Computed values

rocksalt InN in Fm-3m was studied in SCAN, where its average volume per atom equals 12.6 Å³ per atom. When InN (P63mc) is measured, the volume is 15.39 Å³/atom (diffraction). Ni2GaAs in Pmc21 was studied in DFT-PBE, where its cell length a equals 3.567 Å, its unit cell dimension b equals 5.793 Å, its c-axis length equals 5.357 Å, its density equals 7.860 g cm⁻³, its mean distance to the closest neighbouring atom equals 2.362 Å and its minimum first-shell coordination distance d_min of Ga equals 2.396 Å.